DFT results

Crystal & Space group & System & Method & Remark & Result & expt. \\
\hline
Y$_{4}$P$_{3}$Bi & Pm-3m, No. 221 & at 2 gigapascals & r²SCAN & - & average volume per atom 24.5 Å³/atom & - \\
intermetallic TiFe$_{3}$Al$_{2}$ & P4/mmm, No. 123 & - & GGA-PBEsol & - & D(E) averaged from about 0.2 eV below to about 0.2 eV above E$_{F}$ 0.987 states/eV per atom; spin polarization P close to the Fermi level -52.57 %; G$_{Hill}$ 107.3 GPa; VRH-averaged elastic modulus E 271.6 GPa; stiffness matrix element C11 325.1 GPa; stiffness matrix element C12 121.8 GPa & - \\
LiTiPtGa & F-43m & - & GGA-PBEsol & doubtful & hole effective mass (harmonic mean over directions) 1.067 mₑ & - \\
CuAg$_{2}$Sr$_{2}$O$_{2}$Se$_{2}$ & I4/mmm, No. 139 & - & MACE-MPA-0 (machine-learned potential) & - & average volume per atom 18.6 Å³/atom & - \\
intermetallic Hf$_{2}$TiRu & P4/mmm, No. 123 & (001) biaxial strain, ε = -1.5% & GGA-PBEsol & - & average volume per atom 17.6 Å³/atom & - \\
intermetallic TaW$_{4}$Co$_{4}$ & I4/mmm, No. 139 & at the lattice parameters of TaW$_{4}$Mo$_{4}$ & r²SCAN & - & D(E) averaged from about 0.2 eV below to about 0.2 eV above E$_{F}$ 0.808 states/eV per atom; spin polarization P close to the Fermi level 2.68 %; G$_{Hill}$ 58.05 GPa; VRH-averaged elastic modulus E 151.3 GPa; stiffness matrix element C11 173.0 GPa; stiffness matrix element C12 98.81 GPa & - \\
ThSi2-type YSi2 & I41/amd & +1% biaxial strain in the (110) plane, other dimensions held & SevenNet-l3i5 (machine-learned potential) & - & ΔE vs. the undeformed cell 2.279 meV atom⁻¹; average in-plane stress (σ$_{xx}$ + σ$_{yy}$)/2 (tensile > 0) 1.839 GPa & - \\
intermetallic Fe$_{3}$CoPdNi & P4mm, No. 99 & - & RPA@PBEsol & doubtful: it includes the strain energy of another functional's geometry & E$_{form}$ -0.03 eV/atom & - \\
intermetallic FeCo$_{4}$Ni & P6/mmm, No. 191 & - & HISS & - & D(E) averaged from about 0.2 eV below to about 0.2 eV above E$_{F}$ 0.325 states/eV per atom; spin polarization P close to the Fermi level -44.76 %; highest spin magnetic moment among all atomic sites 3.188 Bohr magnetons & - \\
Sr2Pd4As3Bi & P-4m2 & - & SOGGA & - & average volume per atom 20.5 Å³/atom & - \\
platinum ruthenium fluoride PtRuF$_{6}$ & P312, No. 149 & - & optPBE-vdW & - & calculated band gap E$_{g}$ 0.00 eV & - \\
CrVO4-type GaPO4 & Cmcm & on the lattice of AlPO4 & r²SCAN & - & calculated E$_{g}$^dir 4.798 eV & unstrained GaPO4 (P3121): band gap = 7.1 eV \\
Zn$_{6}$SSe$_{2}$Te$_{3}$ & Pmm2, No. 25 & - & HSE & - & calculated band gap E$_{g}$ 2.01 eV & - \\
intermetallic IrCo$_{4}$Ni$_{3}$ & P3m1, No. 156 & - & HSE & - & E$_{form}$ -0.11 eV/atom & - \\
magnesium aluminum selenide Mg$_{2}$Al$_{2}$Se$_{5}$ & P-3m1, No. 164 & at 1 gigapascals & SCAN+rVV10 & - & calculated band gap E$_{g}$ 1.87 eV & - \\
Mn2Pd3Ag4Au2 & C2/m & spins ferromagnetic & AM05 & - & D(E) averaged from about 0.4 eV below to about 0.4 eV above E$_{F}$ 0.395 states/eV per atom; spin polarization P close to the Fermi level -24.97 %; highest spin magnetic moment among all atomic sites 3.978 Bohr magnetons & - \\